BaCo2In9 (space group P6/mmm)
functional: r2SCAN
V/N: 23 Å^3/atom

Mn3Cd3As2Te3 (space group Imm2)
functional: r²SCAN+rVV10
V/N: 28 Å^3/atom

LiSb3O4Br2 (space group Amm2)
functional: r2SCAN
V/N: 18 Å^3/atom

Fe3Rh (space group Fm-3m)
functional: r2SCAN
V/N: 13 Å^3/atom

AgGaTi2 (space group I4/mmm)
functional: optB86b-vdW
V/N: 16 Å^3/atom

FeNi2Pt2Th (space group Cmmm)
functional: r2SCAN
V/N: 16 Å^3/atom

O2Sn (space group Imm2)
functional: HSE06
V/N: 12 Å^3/atom
lab value: O2Sn (P42/mnm): volume = 11.92 Å³/atom (diffraction)

AlCu2GaNi4 (space group Pmm2)
functional: r2SCAN
V/N: 11 Å^3/atom